First-principles data

Co [Fm-3m]
functional: LDA
electronic density of states near the Fermi level (within about 0.4 eV): 1.231 states/eV per atom
spin polarisation of the electronic states near the Fermi level: -58.74 %
highest spin magnetic moment among all atomic sites: 1.654 μ_B
observed: Co (cubic close-packed (fcc), nanocrystalline, Fm-3m): ordered moment 1.8 μB (film, 21.6 nm, for Co, 300 K, SQUID magnetometry)

tin(IV) sulfide, Se on the S site in a sheet, 1 of 24 replaced
functional: HSE06+D3(BJ)
theoretical largest energy gap near the Fermi level: 2.305 eV
theoretical ε(lowest unoccupied) − ε(highest occupied): 2.305 eV

Ag2 La1 [#74], (110) surface, 4.0 Å slab
functional: r²SCAN+SOC
electronic density of states near the Fermi level (within about 0.2 eV): 0.700 states/eV per atom

A15 trivanadium silicide, Fe on the vanadium site, 1 of 24 replaced
functional: r2SCAN
substitution energy: 0.1 eV

Bi2 Ge3 Te6 [#8], Al on the Ge site (site 2 of 3), 1 of 9 replaced
functional: PET-MAD-S 1.6 (machine-learned potential)
remark: doubtful: it includes the strain energy of another functional's geometry
substitution energy: -0.6 eV

FeSi-type ruthenium monosilicide [#198], neutral H interstitial defect, Si-rich case, periodic cell with 32 atoms
functional: optB86b-vdW
remark: doubtful: it includes the strain energy of another functional's geometry
formation energy: 0.9 eV

Na2CrO4 [Cmcm]
functional: PET-OMAD-S (machine-learned potential)
mean atomic volume: 14 Å3/atom
observed: volume 13.84 Å³/atom (diffraction)

H6 Mg2 Os1 [#225], (111) surface, 7.6 Å slab
functional: HSE06@PBE
EA: 1.5 eV